First-principles data

r2SCAN+SOC predicts that K3In2Br5 [I4/mmm] has a calculated band-gap energy of 2.03 eV.

HSE06 predicts that rhombohedral In<sub>3</sub>Al<sub>2</sub>P<sub>3</sub>As<sub>2</sub> [No. 160] has a volume of 24.6 Å³ per atom.

r2SCAN predicts that LuCoIrGe2 [I-4m2] (+1.5% biaxial strain in the (001) plane, other dimensions held) has a density of electronic states g(E) within roughly 0.2 eV on either side of the Fermi level of 0.396 states/eV per atom, an elastic strain energy of 8.029 meV/atom and a direction-averaged in-plane stress σ<sub>ip</sub> (positive for tension) of 5.040 GPa.

PBEsol gives tetragonal MgAl<sub>2</sub>S<sub>4</sub> [No. 111] a formation energy of -1.18 eV per atom.

r2SCAN predicts that rhombohedral VFeF<sub>6</sub> [No. 148] (-1% (0001) biaxial strain) has a maximum site-projected spin moment of 4.098 μB.

PBEsol gives CsKSe [P42/mmc] a formation energy of -1.05 eV per atom.

LDA predicts that cubic Au<sub>3</sub>Ge [No. 221] has a formation energy of 0.08 eV per atom.

r2SCAN+SOC gives PbSi7C8 [R3m] (remark: doubtful: it includes the strain energy of another functional's geometry) a formation energy of -0.01 eV per atom.

r2SCAN predicts that rhombohedral Hf<sub>2</sub>Nb<sub>5</sub> [No. 166] has a volume of 19.1 Å³ per atom.

r2SCAN gives orthorhombic GeO<sub>2</sub> [No. 46] (remark: without LO-TO splitting) a highest phonon wavenumber at q = 0 (without LO–TO splitting) of 1002 cm⁻¹. Measurements on GeO2 (rutile-type, P42/mnm) find a highest zone-centre phonon of 873 cm⁻¹ (300 K, micro-Raman spectroscopy).

r2SCAN+D3(BJ) predicts that rhombohedral BaGeO<sub>3</sub> [No. 148] (+1% (11-20) biaxial strain) has a mean high-frequency relative permittivity of 3.841 and a directionally averaged long-wavelength refractive index of 1.960. In the lab, unstrained BaGeO3 (hexagonal) shows a refractive index of 1.678 (at 589 nm, least principal value).

r2SCAN predicts that tetragonal ScPt<sub>2</sub>Zn [No. 139] has a lattice constant a of 4.103 angstrom, a cell length c of 7.426 angstrom, a calculated density of 13.29 g/cm^3, a ⟨d<sub>NN</sub>⟩ of 2.767 angstrom, a smallest first-neighbour distance of zinc of 2.767 angstrom and a maximum distance from Zn to its first-shell neighbors of 2.901 angstrom.

r2SCAN gives hexagonal TiPdAl [No. 194] a lattice constant a of 4.453 angstrom, a cell length c of 5.313 angstrom, a calculated density of 6.596 g/cm^3, a ⟨d<sub>NN</sub>⟩ of 2.600 angstrom, a smallest first-neighbour distance of palladium of 2.571 angstrom and a maximum distance from Pd to its first-shell neighbors of 2.894 angstrom.

PBEsol predicts that rhombohedral Sb<sub>3</sub>Ga<sub>2</sub>N<sub>4</sub>As [No. 160] has a formation energy of 0.29 eV per atom.

HSEsol predicts that rhombohedral La<sub>3</sub>Au<sub>3</sub>BiSbPH<sub>3</sub> [No. 146] has an aggregate shear-wave velocity V<sub>S</sub> of 2.169 km/s and an elastic Debye temperature θ<sub>D</sub> of 266.6 K.

OFR2 gives orthorhombic ordered Hg<sub>0.5</sub>Cd<sub>0.5</sub>Se [No. 26] a formation energy of -0.44 eV per atom.

r2SCAN predicts that hexagonal Sc<sub>3</sub>CuRh<sub>2</sub>Ga<sub>3</sub> [No. 189] has a resistivity ρ at 300 K of 34.8 μΩ-cm.

HSE06 gives TlTaF6 [R-3m] (remark: without LO-TO splitting) a highest phonon wavenumber at q = 0 (without LO–TO splitting) of 694 cm⁻¹.

PET-OMat-S (machine-learned potential) gives orthorhombic HfTiW [No. 74] a formation energy of -0.02 eV per atom.

r2SCAN predicts that tetragonal CdPbSb<sub>2</sub> [No. 122] has a calculated density of 6.381 g/cm^3, a ⟨d<sub>NN</sub>⟩ of 2.853 angstrom, a lattice constant a of 6.638 angstrom, a cell length c of 13.30 angstrom and a mean interatomic distance between lead and its 4 nearest neighbouring atoms of 2.926 angstrom.

HSE06 predicts that monoclinic In<sub>3</sub>GaBNP<sub>4</sub> [No. 8] has a nearest-neighbor distance averaged over Ga atoms of 2.040 angstrom and a nearest-neighbor distance averaged over In atoms of 2.407 angstrom.

WC gives tetragonal Rb<sub>2</sub>AlH<sub>5</sub> [No. 123] an electron band mass of 0.48 m_e.

HSE06 gives orthorhombic LaSe<sub>2</sub> [No. 71] (+2.25% (010) biaxial strain) a volume of 30.5 Å³ per atom.

r2SCAN gives monoclinic Sc<sub>3</sub>HfNb<sub>2</sub>P<sub>6</sub> [No. 12] a volume of 17.6 Å³ per atom.

AFQMC gives orthorhombic GeSe [No. 31] an atomisation energy per atom of 3.395 eV per atom. In experiments on GeSe (Pnma), the cohesive energy is 642 kJ/mol (heats of formation).

mBEEF predicts that orthorhombic In<sub>2</sub>Al<sub>2</sub>As<sub>3</sub>N [No. 38] (remark: doubtful: it includes the strain energy of another functional's geometry) has a formation energy of -0.36 eV per atom.

r2SCAN gives cubic Ba<sub>2</sub>AuP [No. 225] a calculated density of 6.818 g/cm^3, a ⟨d<sub>NN</sub>⟩ of 3.413 angstrom, a lattice constant a of 7.882 angstrom and a mean bond length between the P site and its 8 nearest neighbours of 3.413 angstrom.

r2SCAN+D4 gives monoclinic ordered In<sub>1.5</sub>Al<sub>0.5</sub>Te<sub>3</sub> [No. 8] a volume of 33.0 Å³ per atom.

MACE-MPA-0 (machine-learned potential) predicts that AcNaPb₂Se₄ [I4/mmm, tetragonal] has a volume of 30.1 Å³ per atom.

rVV10 predicts that trigonal O [No. 154] (remark: doubtful: it relaxed to a cell whose proportions differ from the given one's by over 8%) has a lowest zone-center optical phonon frequency (negative if imaginary) of 31.66 cm⁻¹.

PBEsol on HSE06 bands + SOC predicts that orthorhombic GaAl<sub>2</sub>BP<sub>4</sub> [No. 25] (P = 4.5 GPa) has a 300 K hole mobility μ<sub>p</sub>, avg. over crystal directions of 318.2 cm2/V·s.

optB86b-vdW predicts that tetragonal Sr<sub>2</sub>Fe<sub>2</sub>OS<sub>2</sub>Cl<sub>2</sub> [No. 139] (uniaxial strain ε = -1% along [001]) has a density of electronic states g(E) within roughly 0.2 eV on either side of the Fermi level of 0.434 states/eV per atom, a spin polarization near E<sub>F</sub> of -68.11 % and a maximum site-projected spin moment of 3.460 μB.